Calculated properties

| Crystal | Symmetry | System | Functional | Remark | ω_max(Γ) [cm⁻¹] | experiment |
|---|---|---|---|---|---|---|
| KB2SbO6 | #148 | - | SevenNet-l3i5 (machine-learned potential) | without LO-TO splitting | 1177 | - |
| Mg2V3O8 | #186 | - | r²SCAN | doubtful: the cells may differ in a second way, such as a distortion that only some of them made, so their differences needn't come from the stated change; without LO-TO splitting | 784 | - |
| α-tungsten hexachloride | - | pressurized to 2 GPa | PET-OMAD-S+D3(BJ) (machine-learned potential) | without LO-TO splitting | 417 | WCl6 (R-3) at ambient pressure: highest zone-centre phonon = 409 cm⁻¹ (powder, 295 K, FT-Raman) |
| CaAu2Si2 | #139 | - | PET-MAD-S 1.6 (machine-learned potential) | without LO-TO splitting | 455 | - |
| MgHfIrIn | F-43m | - | GGA-PBEsol | without LO-TO splitting | 291 | - |
| MgZrTeO6 | #149 | biaxially strained by +2% in the (11-20) plane | GGA-PBEsol | without LO-TO splitting | 646 | - |
| CdLaSn | #194 | - | GGA-PBEsol | without LO-TO splitting | 165 | - |
| aluminum tetraoxycarbide (Al4CO4) | #36 | +2.25% axial strain along [001] at fixed cross-section | CHGNet 0.3.0 (machine-learned potential) | without LO-TO splitting | 785 | - |
| V2MoPd | #129 | - | GGA-PBEsol | without LO-TO splitting | 306 | - |
| cubic perovskite BaRuO3 | Pm-3m | - | SevenNet-0 (machine-learned potential) | without LO-TO splitting | 391 | BaRuO3 (9-layer polytype, R-3m): highest zone-centre phonon = 625 cm⁻¹ (single crystal, 300 K, Raman scattering) |
| SrVNO2 | #46 | - | GGA-PBEsol | without LO-TO splitting | 947 | - |
| FeAsTe | #14 | - | N12 | without LO-TO splitting | 345 | - |
| TaMo5 | Cmmm | - | HSE06 | without LO-TO splitting | 292 | - |
| NaHf2N3 | #164 | biaxially strained by +0.5% in the (0001) plane | PET-MAD-S 1.6 (machine-learned potential) | without LO-TO splitting | 623 | - |
| chromium silicon telluride (CrSiTe3) | #148 | +2.4% axial strain along [1-100] at fixed cross-section | r2SCAN+D3(BJ) | without LO-TO splitting | 516 | unstrained CrSiTe3 (R-3): highest zone-centre phonon = 518.4 cm⁻¹ (single crystal, high-resolution Raman) |
| 2H-barium nickelate | #194 | ε_[0001] = -2%, uniaxial | HISS+SOC | without LO-TO splitting | 711 | - |
| Rh3PtAl4 | Pmmm | at 1.5 GPa | GGA-PBEsol | without LO-TO splitting | 340 | - |
| YbHgSn | #186 | biaxially strained by +1% in the (0001) plane | GGA-PBEsol | without LO-TO splitting | 136 | - |
| ScCo4Zn | #216 | ε_[111] = +3%, uniaxial | PET-OMat-S (machine-learned potential) | without LO-TO splitting | 338 | - |
| ZnGa7 | Fm-3m | - | GGA-PBEsol | without LO-TO splitting | 171 | - |
| Ga2AlBP4 | P3m1 | +3% biaxial strain in the (10-10) plane | WC | without LO-TO splitting | 650 | - |
| MnPd2Cu | Fm-3m | - | r²SCAN | without LO-TO splitting | 219 | - |
| CaZr2TeO8 | Cmmm | -3% biaxial strain in the (001) plane | HSEsol | without LO-TO splitting | 887 | - |
| LaPtCu4 | #187 | - | HSE06 | without LO-TO splitting | 223 | - |